Crystal & Space group & System & Theory & Remark & Result & experimental value \\
\hline
ordered W$_{0.5}$Mo$_{0.5}$Si$_2$(100) & C2/m & 11.7 Å film & GGA-PBEsol & - & average DOS within approximately ±0.2 eV of the Fermi level 0.417 states/eV per atom & - \\
ordered In$_2$S$_{2.5}$Se$_{0.5}$(100) & C2 & 19.5 Å film & vdW-DF-cx & - & electron affinity (EA) 5.48 eV & - \\
CaCN$_2$(11-20) & R-3m & 9.3 Å film & HSE06@PBE & - & ionisation energy 5.14 eV & - \\
TiMg(110) & Pm-3m & 11.8 Å film & GGA-PBE & doubtful: it includes the strain energy of another functional's geometry & surface energy σ 1.42 J/m² & - \\
Zn$_5$HgS$_6$ & Pm & - & WC & - & theoretical bandgap 1.27 eV & - \\
rock-salt ZnO(001) & Fm-3m & 6.5 Å film & PBEsol+D3 & - & surface energy σ 1.40 J/m² & - \\
t-HfO$_2$(100) & - & 5.4 Å film & PW91 & - & electron affinity (EA) 2.01 eV & HfO2 (phase not stated): electron affinity 2.7 eV \\
CoNiAs$_2$ & P-3m1 & - & SevenNet-l3i5 (machine-learned potential) & - & ΔH$_f$ -0.29 eV/atom & - \\
CdZnAsI & R3m & - & PET-MAD-S 1.6 (machine-learned potential) & - & C$_{44}$ 7.85 GPa; VRH Poisson's ratio 0.315; polycrystalline longitudinal sound velocity 2.974 km s⁻¹; transverse wave speed c$_T$ in a polycrystalline solid 1.547 km s⁻¹; Θ$_D$ (elastic) 164.3 K & - \\
ordered Hf$_{0.5}$Ti$_{0.5}$O$_2$ & P2$_1$/m & - & HSEsol & - & theoretical E$_g$^dir 5.079 eV & - \\
Pb$_4$Sn$_3$S$_2$Se$_5$ & C2 & aluminum dopant on a tin site (next to 6 Se), 1 in 6 & SevenNet-l3i5 (machine-learned potential) & - & ΔE$_{sub}$ -0.25 eV & - \\
RhCuAl$_4$(100) & I422 & 8.9 Å film & LDA & - & surface energy σ 1.76 J/m² & - \\
ordered Hf$_{0.5}$Zr$_{0.5}$SiS & P4mm & - & r²SCAN+rVV10 & - & volume 16.7 Å³ per atom & - \\
ordered GaTe$_{0.5}$Se$_{0.25}$S$_{0.25}$ & P3m1 & - & LDA & - & theoretical bandgap 0.37 eV & - \\
Zr3Al & Pm-3m & (111) surface, 7.6 Å film & GGA-PBEsol & doubtful: it includes the strain energy of another functional's geometry & surface energy σ 1.90 J/m² & - \\
YSeH & P-6m2 & - & GGA-PBEsol & - & lattice parameter a 3.789 Å; unit-cell parameter c 3.846 Å; D$_{calc}$ 5.865 g/cm3; mean NN distance 2.429 Å; separation of the closest pair of atoms 2.188 Å & a = 3.833 Å \\